Simulation summary

MACE-MPA-0 (machine-learned potential) predicts that K<sub>2</sub>GeAs<sub>2</sub> [Ibam, no. 72] (+3% (001) biaxial strain) has a cell volume per atom of 32.9 Å^3/atom. When unstrained K2GeAs2 (Ibam) is measured, the volume is 30.58 Å³/atom (diffraction).
DFT-PBE predicts that SnGe<sub>2</sub>Te<sub>3</sub> [P1, no. 1] (56% unlike-species pairs, P1 ordering) has a cell volume per atom of 30.0 Å^3/atom.